| crystal | space group | method | remark | calculated VBM–CBM gap [eV] | experimental value |
|---|---|---|---|---|---|
| PbSi3O8 | #154 | r2SCAN meta-GGA | - | 2.61 | - |
| SrSnGeO5 | #15 | HSE06 hybrid DFT | - | 4.44 | - |
| CsCuZrSe3 | #63 | DD-RSH-CAM with spin-orbit coupling | - | 1.27 | - |
| CaMg2N2 | #164 | DD-r²SCANH | - | 3.99 | band gap = 3.25 eV (powder, optical reflectance) |
| TaSbO4 | #52 | HSE06 hybrid DFT | - | 4.16 | TaSbO4 (Pna21): band gap = 3.7 eV (powder, diffuse reflectance) |
| TaCoNi2 | #38 | r2SCAN meta-GGA | - | 0.00 | - |
| BaSc2Se4 | #227 | DD-r²SCANH with spin-orbit coupling | - | 2.78 | - |
| BiInS2 | #11 | HSE06 hybrid DFT | without spin-orbit coupling | 0.23 | - |